Computed values

compound, symmetry, case, theory, mean atomic volume [Å3/atom], experimental value
Li-Au-Ag-Zn compound Li2AuAgZn2, "P-6m2, no. 187", -, DFT (PBE), 16.2, -
Mn-Zn compound MnZn, "Pm-3m, no. 221", -, DFT (PBEsol), 12.7, volume = 14.47 Å³/atom (diffraction)
tin silicide Sn7Si5, "P3m1, no. 156", -1% biaxial strain in the (0001) plane, DFT (PBE), 29.0, -
cesium yttrium silver chloride Cs2YAgCl6, "Fm-3m, no. 225", +1% biaxial strain in the (001) plane, DFT (PBEsol), 29.8, -